Co2MgScY [I-4m2, no. 119] by HSE06 → theoretical band-gap energy 0.00 eV
Al2B3N5 [I-4m2, no. 119], +2% biaxial (100) strain at constant perpendicular cell length by mBJ → theoretical lowest direct bandgap 4.646 eV
thortveitite-type Sc2Ge2O7 [C2/m] by G0W0+BSE → binding energy of the first direct exciton 0.896 eV, lowest dipole-allowed exciton energy 5.755 eV, refractive index at 589 nm including excitonic effects 1.966; vs measured: refractive index = 1.847
CaFeOS [Cmc2_1, no. 36] by LDA → largest single-site spin moment (m_max) 2.925 Bohr magnetons
Mg2TaTi [P4/mmm, no. 123], in the unit cell of TiTaIn2 by HISS → DOS within ~0.2 eV of EF 0.500 states/eV per atom, electron spin polarization in an energy window around EF -7.67 %, largest single-site spin moment (m_max) 1.440 Bohr magnetons
Al3As6In4P [R3m, no. 160] by PBEsol → electron effective mass 0.04 mₑ
Co3PtSr2 [R-3m, no. 166] by PBEsol → theoretical band-gap energy 0.00 eV
BaZnNiGa [R3m] by r²SCAN → D_calc 6.012 g cm⁻³, avg. NN distance rNN 2.662 angstrom, lattice parameter a 4.255 angstrom, c 17.50 angstrom, ⟨d⟩ from the Zn site to its 6 NNs 2.502 angstrom
Mn2Ni3Cu [P4/mmm], on the lattice of Mn2Pd3Cu by HSEsol (remark: doubtful: it relaxed to a cell whose proportions differ from the given one's by over 8%) → DOS within ~0.4 eV of EF 0.289 states/eV per atom, largest single-site spin moment (m_max) 4.465 Bohr magnetons
Ca2I6InK [R3, no. 146] by r²SCAN → electron effective mass 0.82 mₑ
InLaO3 [P6_3/mmc, no. 194], (0001) biaxial strain, ε = +2.4% by PET-OMat-S (machine-learned potential) → volume per atom 16.4 A^3/atom; vs measured: unstrained InLaO3 (Pnma): volume = 13.97 Å³/atom (295 K, diffraction)
Cu2FeI4 [I-42m, no. 121] by MACE-MPA-0 (machine-learned potential) → volume per atom 32.8 A^3/atom
MgN2Zr [R-3m, no. 166], (0001) biaxial strain, ε = -2% by MGGAC → theoretical band-gap energy 1.47 eV
Cu3Ni2 [P-3m1, no. 164] by MACE-MPA-0 (machine-learned potential) → volume per atom 13.1 A^3/atom
AlIrLi2O4 [P2/m, no. 10] by DSH → theoretical lowest direct bandgap 5.221 eV
Cl6In2NaSc [R3, no. 146] by EV93 (remark: doubtful) → hole effective mass mh* harmonically averaged over directions 1.704 mₑ